Calculated properties

| Formula | Symmetry | Case | Functional | Remark | Highest zone-center phonon [cm-1] | lab value |
|---|---|---|---|---|---|---|
| rocksalt SrO | - | - | LDA | without LO-TO splitting | 220 | highest zone-centre phonon 227 cm⁻¹ (infrared dielectric response) |
| CrAsSiO | P4/nmm, #129 | - | GGA-PBEsol | without LO-TO splitting | 493 | - |
| TiGaB | P-6m2, #187 | - | GGA-PBEsol | without LO-TO splitting | 642 | - |
| cubic KTaO3 | - | -2.4% [001] uniaxial strain | GGA-PBEsol | without LO-TO splitting | 610 | unstrained KTaO3 (Pm-3m): highest zone-centre phonon 543 cm⁻¹ (powder, 300 K, infrared reflectivity) |
| Nb2Ru | P-3m1 | - | MACE-MPA-0 (machine-learned potential) | without LO-TO splitting | 236 | - |
| C3ClN | P2_1/m, #11 | - | HSE06+D3 | without LO-TO splitting | 2397 | - |
| La2CaTiO6 | R-3, #148 | - | GGA-PBEsol | without LO-TO splitting | 683 | - |
| YCu4Ag | F-43m, #216 | - | PET-OMat-S (machine-learned potential) | without LO-TO splitting | 266 | - |
| NiIn2 | Fm-3m, #225 | +1% biaxial strain parallel to (001) | r²SCAN | without LO-TO splitting | 173 | - |
| FeSi-type RuSi | P2_13, #198 | -3% biaxial strain parallel to (111) | r²SCAN | without LO-TO splitting | 480 | - |
| TiRhCuGa | F-43m, #216 | +2.4% biaxial strain parallel to (111) | r²SCAN | without LO-TO splitting | 239 | - |
| Sc3Sn | P6_3/mmc, #194 | - | r²SCAN | without LO-TO splitting | 253 | - |
| Ag2HgGeSe2Te2 | Fmm2 | +3% uniaxial strain along [100], other dimensions held | r²SCAN | without LO-TO splitting | 234 | - |
| CsSnCl3 | I4/mcm, #140 | - | PBEsol0 | without LO-TO splitting | 245 | - |
| CaInCl3 | Cmcm | on the lattice of CaInBr3 | r²SCAN | without LO-TO splitting | 223 | - |
| Pb2HfZrO6 | P1, #1 | at 6 GPa | PET-OMat-S (machine-learned potential) | without LO-TO splitting | 786 | - |